DFT results

crystal; symmetry; case; theory; remark; result; measured
Ir2RhNiAl4; P4mm; (001) in-plane biaxial strain of +0.75%; GGA-PBE; -; "unit cell dimension a 3.007 Å; unit-cell parameter c 11.79 Å; crystal density 10.18 g/cm3; average nearest-neighbor distance 2.575 Å; shortest bond length from Ir to its first coordination sphere 2.613 Å; first-shell Ir bond distance (max.) 3.040 Å"; -
HfGe4SiN8; R3m; (10-10) in-plane biaxial strain of +0.8%; SevenNet-0 (machine-learned potential); -; "strain energy 1.440 meV/atom; avg. in-plane stress (+ = tension) 2.723 GPa"; -
rock-salt tin arsenide; -; -; AM05; -; "average DOS within approximately ±0.2 eV of the Fermi level 0.312 states/eV per atom; mean Fermi speed 15.08 10⁵ m/s"; -
BaCuPbO4; I4mm; -; SevenNet-l3i5 (machine-learned potential); without LO-TO splitting; maximum zone-center phonon frequency (no LO-TO splitting) 482 1/cm; -
27R-SiC; R3m; +1.6% uniaxial strain along [11-20]; GGA-PBEsol; -; calculated VBM–CBM gap 1.73 eV; unstrained SiC (4H, P63mc): band gap = 3.3 eV (approximate)
BaCd2Sb2; P-3m1; -; MS2; doubtful; average DOS within approximately ±0.2 eV of the Fermi level 0.034 states/eV per atom; -
ordered Mg0.5Zn0.5Br2; P2/m; -; MACE-MPA-0+D3(BJ) (machine-learned potential); -; lowest zone-centre optic mode frequency (negative when imaginary) 65.39 1/cm; -
GaBN2; P3m1; -; GLLB-SC; -; electron band mass 0.47 m₀; -
HfV4C3; P63/mmc; 2.5 GPa; GFN1-xTB (tight binding); doubtful: it relaxed to a cell whose proportions differ from the given one's by over 8%; mean atomic volume 10.7 Å^3/atom; -
Mg2SiGeO6; R3; -; MACE-MPA-0 (machine-learned potential); -; "C44 101.5 GPa; ν_VRH 0.257; longitudinal wave speed cL in a polycrystal 8.593 km s⁻¹; aggregate shear-wave velocity VS 4.912 km s⁻¹; θD from elastic constants 768.5 K"; -
TiSi3C4; P-4m2; -; GGA-PBEsol; -; calculated VBM–CBM gap 0.98 eV; -
lead zirconate; Amm2; -; GGA-PBE; -; mean atomic volume 15.0 Å^3/atom; volume = 14.36 Å³/atom (diffraction)